EAM (force field) gives Zr2AgAl2 (P4/mbm) (remark: doubtful: it relaxed to a cell whose proportions differ from the given one's by over 8%; without LO-TO splitting) a top zone-centre optical mode of 328 cm⁻¹.

DFT (PBEsol) gives cubic palladium ditelluride (Pa-3) an atomic volume of 23.7 Å3/atom. As measured, PdTe2 (P-3m1) has a volume of 23.90 Å³/atom (113 K, diffraction).

HISS predicts that LuAgO (P4/nmm) has a lowest q = 0 optical phonon frequency ν_opt (minus sign if imaginary) of 37.38 cm⁻¹.

DFT (PBEsol) predicts that monoclinic AsBa4BiCd2Sb2 (Pm) (remark: doubtful: the gap is so narrow that the bands may be inverted) has an electron band mass of 0.30 mₑ.

PBEsol+DMFT gives TaNbRu (Fmm2) a maximum PM-phase persistent d-shell moment of 0.146 μB, an instantaneous d-shell moment (maximum over sites) of 1.724 μB and a QP mass enhancement of 1.135.

rVV10 gives monoclinic AsBi3S3Te3 (Pm) (remark: without LO-TO splitting) a top zone-centre optical mode of 218 cm⁻¹.

hybrid DFT (HSE06) gives NiAs-type PtSn (P63/mmc) (under biaxial strain of +1.5% in the (0001) plane, other dimensions fixed) a density of states within about 0.2 eV of the Fermi energy of 0.311 states/eV per atom, an average band velocity magnitude at EF of 12.37 10⁵ m/s, an E(ε) − E(0) of 8.783 meV/atom and a half-trace of the in-plane stress tensor (compression negative) of 4.598 GPa.

vdW-DF-C09 gives rhombohedral BiCsS2 (R-3m) an electron band mass of 0.23 mₑ.

SCAN predicts that hexagonal MgNiP (P63/mmc) has a calculated energy band gap of 0.00 eV.

M06 gives orthorhombic As3Ga3InSb (Amm2) (at 2 gigapascals) a calculated energy band gap of 1.28 eV.

hybrid DFT (HSE06) gives LuZrTi2P2 (I4mm) (+0.75% biaxial strain in the (001) plane) a calculated energy band gap of 0.00 eV.

G0W0+BSE gives tetragonal AlAuS2 (P42/m) an EB of the lowest-lying direct exciton of 0.493 eV and a refractive index at 589 nm including excitonic effects of 2.308.

DFT (r2SCAN) predicts that Hf3Si (Pm-3m) (on the lattice of Ti3Si) has an avg. NN distance rNN of 2.800 angstrom and an average of the 12 shortest interatomic distances from the Hf site of 2.800 angstrom.

hybrid DFT (HSE06) gives CaC2-type barium peroxide a calculated energy band gap of 3.85 eV.

DFT (PBEsol) gives triclinic O12Sc2WY4 (P1) a bulk elastic modulus of 154 GPa.

TASK predicts that rhombohedral ordered GaP0.8As0.2 (R3m) has an electron band mass of 0.30 mₑ.

DFT (r2SCAN) predicts that tetragonal MoNTa (P4/nmm) has a density of states within about 0.2 eV of the Fermi energy of 0.253 states/eV per atom.

SCAN+rVV10 gives orthorhombic AuPtRhSc (Pmmm) a calculated energy band gap of 0.00 eV.

r2SCAN+SOC predicts that monoclinic GeRu5 (P2/m) (-1% uniaxial strain parallel to [010]) has an atomic volume of 13.7 Å3/atom.

hybrid DFT (HSE06) gives orthorhombic O4PbZn2 (Cmmm) a calculated energy band gap of 1.49 eV.

hybrid DFT (HSE06) predicts that orthorhombic HfPb (Cmcm) has a heat of formation of 0.07 eV per atom.

hybrid DFT (HSE06) gives tetragonal PbPt2SiTi2 (P-4m2) a calculated lowest direct band-gap energy E_dir of 1.307 eV and a hole effective mass mh* harmonically averaged over directions of 0.595 mₑ.

DFT (LDA) gives chalcopyrite zinc germanium phosphide (I-42d) a calculated lowest direct band-gap energy E_dir of 1.262 eV. Experiment gives it a smallest direct gap of 2.34 eV (chalcopyrite, 298 K, at Gamma).

TPSS gives tetragonal Cu2Ge4HfTi (P4mm) (fixed TiTaCu2Ge4 cell) a density of states within about 0.2 eV of the Fermi energy of 0.426 states/eV per atom.